Crystal	Space group	Case	expt.	Functional	V/N [A^3/atom]
niobium	-	at 6 GPa	Nb (Im-3m) at ambient pressure: volume 17.98 Å³/atom (diffraction)	PBEsol	17.0
wurtzite InN	P63mc	+3% biaxial strain in the (0001) plane	unstrained InN (P63mc): volume 15.39 Å³/atom (diffraction)	revPBE+D3(BJ)	16.3
CaZn2Sb2	P-3m1	at 1 GPa	CaZn2Sb2 (P-3m1) at ambient pressure: volume 25.50 Å³/atom (diffraction)	SevenNet-0 (machine-learned potential)	25.7
Heusler LuCu2In	Fm-3m	-	volume 17.24 Å³/atom (diffraction)	LDA	16.1
NbAlN2	P3m1	-	-	r²SCAN	12.0
B3 zinc oxide	-	-	ZnO (P63mc): volume 11.90 Å³/atom (298 K, diffraction)	PBEsol	11.8
InGaAlN3	P3m1	-1.6% biaxial strain in the (0001) plane	-	PBE	12.6
BeCdSSe	P3m1	-2.4% biaxial strain in the (0001) plane	-	PBEsol	19.8
WGeTa	I4mm	-	-	SevenNet-l3i5 (machine-learned potential)	16.4
rock-salt calcium telluride	Fm-3m	at 4 GPa	CaTe (Fm-3m) at ambient pressure: volume 31.93 Å³/atom (diffraction)	PET-MAD-S 1.6 (machine-learned potential)	29.9
gold	-	-1% biaxial strain in the (001) plane	unstrained Au (Fm-3m): volume 16.88 Å³/atom (293 K, diffraction)	PET-OMat-S (machine-learned potential)	17.9
TaNb2CN2	P3m1	-	-	r²SCAN	11.0
ordered Cd0.5Zn0.5Se	P-4m2	-1% uniaxial strain along [001]	-	PBE+D3(BJ)	25.3
Ca4TeS3	Pm-3m	-	-	PET-OMAD-S (machine-learned potential)	24.7
hexagonal Na3Sb	P63/mmc	-	volume 29.48 Å³/atom (diffraction)	PET-OMat-S (machine-learned potential)	29.9
fluorite-type platinum dialuminide	-	+1.6% biaxial strain in the (110) plane	unstrained PtAl2 (Fm-3m): volume 17.20 Å³/atom (diffraction)	SevenNet-l3i5 (machine-learned potential)	17.6
Nb2VN3	P-6m2	-	-	PBEsol	9.9
BN	P-6m2	-3% biaxial strain in the (0001) plane	unstrained BN (F-43m): volume 5.91 Å³/atom (diffraction)	GFN1-xTB (tight binding)	8.8
Sn5Si3	P-43m	-	-	PET-OMAD-S (machine-learned potential)	28.7
galena (lead sulfide)	-	+3% biaxial strain in the (001) plane	unstrained PbS (Fm-3m): volume 25.91 Å³/atom (150 K, diffraction)	PBEsol	27.1
Ru	Fm-3m	-	Ru (P63/mmc): volume 13.55 Å³/atom (diffraction)	MACE-MPA-0 (machine-learned potential)	14.0
AlBNAs	R3m	-	-	PET-OMAD-S (machine-learned potential)	12.4
antifluorite lithium sulfide	Fm-3m	-	volume 15.62 Å³/atom (diffraction)	r²SCAN	15.6
β-cristobalite silica	I-42d	-	SiO2 (P3221): volume 12.58 Å³/atom (298 K, diffraction)	PBEsol	15.2
ordered Mg0.5Cd0.5Se	P-4m2	-	-	PET-MAD-S 1.6 (machine-learned potential)	27.5
B1 lanthanum arsenide	-	-	volume 29.09 Å³/atom (diffraction)	PET-MAD-S 1.6 (machine-learned potential)	29.1
AgBaAs	P-6m2	-	AgBaAs (P63/mmc): volume 27.32 Å³/atom (diffraction)	MS2	27.6
potassium hexafluoronickelate(IV)	Fm-3m	-	-	r²SCAN	14.3
zinc germanium nitride	R-3m	-2.4% biaxial strain in the (0001) plane	unstrained ZnGeN2 (Pna21): volume 11.40 Å³/atom (diffraction)	PET-MAD-S 1.6+D3(BJ) (machine-learned potential)	9.0
AlH3	R-3c	at 5 GPa	AlH3 (Pnnm) at ambient pressure: volume 9.52 Å³/atom (293 K, diffraction)	revPBE+D3(BJ)	6.9
tungsten	-	-1% biaxial strain in the (001) plane	unstrained W (Im-3m): volume 15.85 Å³/atom (diffraction)	spline MEAM (force field)	16.0
low-temperature LaIr2Si2	-	-	volume 17.18 Å³/atom (diffraction)	PBEsol	17.2